Simulation summary

- Sn$_{2}$NiPtZr$_{2}$ in No. 160: DFT (PBE) electron effective mass 0.88 m_e
- AlSb: DFT (PBE) density 4.109 g/cm³, mean distance to the nearest neighbour 2.693 Å, lattice constant a 6.218 Å, mean distance from the Al site to its 4 nearest neighbours 2.693 Å [expt.: density 4.26 g/cm³ (cubic, 298 K), a = 6.135 Å (zinc blende)]
- alpha-Ga2O3 in R-3c, +2.4% uniaxial strain along [11-20]: DFT (PBEsol) electron effective mass 0.22 m_e [expt.: Ga2O3 (alpha (corundum, rhombohedral), R-3c): electron mass 0.297 m_e (film, in the basal plane, infrared ellipsometry)]
- SnSiTe in P4/nmm, +2.4% biaxial strain in the (001) plane, other dimensions held: rVV10 density of states within about 0.2 eV of the Fermi level 0.503 states/eV per atom, mean in-plane stress, positive in tension 2.429 GPa